Calculated properties

Hg3Zn3S5Se (P3m1), +1% biaxial strain in the (0001) plane by Stillinger-Weber (force field) → average volume per atom 23.0 Å3/atom
tetragonal Ba2CaWO6 (No. 87), -3% biaxial strain in the (110) plane by r2SCAN → average volume per atom 14.3 Å3/atom [experimental value: unstrained Ba2CaWO6 (I4/m): volume 14.76 Å³/atom (diffraction)]
rhombohedral Li8ZrO6 (No. 148) by MACE-MPA-0 (machine-learned potential) → average volume per atom 9.2 Å3/atom
orthorhombic BN (No. 42), -2.4% biaxial strain in the (010) plane by rev-vdW-DF2 → average volume per atom 8.5 Å3/atom [experimental value: unstrained BN (F-43m): volume 5.91 Å³/atom (diffraction)]
Zr3N4 (Fd-3m) by PBEsol → average volume per atom 13.4 Å3/atom [experimental value: Zr3N4 (I-43d): volume 10.94 Å³/atom (diffraction)]
monoclinic CoRuNi2 (No. 12) by PBE → average volume per atom 11.7 Å3/atom
AgInGa2C2 (P-3m1), at 3 GPa by PBEsol → average volume per atom 15.2 Å3/atom
Sr2TiSnO6 (C2/m) by SevenNet-0+D3(BJ) (machine-learned potential) → average volume per atom 12.7 Å3/atom
orthorhombic In2GaP3 (No. 44), +1.6% uniaxial strain along [010] by PET-OMAD-S (machine-learned potential) → average volume per atom 23.7 Å3/atom
ZnP2O6 (Cc) by PET-OMAD-S+D3(BJ) (machine-learned potential) → average volume per atom 12.9 Å3/atom [experimental value: volume 13.17 Å³/atom (293 K, diffraction)]
orthorhombic GeSiO4 (No. 65), at 2 GPa by rigid-ion Morse (force field) → average volume per atom 8.8 Å3/atom
AlN, +2% biaxial strain in the (0001) plane by MACE-MPA-0 (machine-learned potential) → average volume per atom 10.9 Å3/atom [experimental value: unstrained AlN (P63mc): volume 10.43 Å³/atom (diffraction)]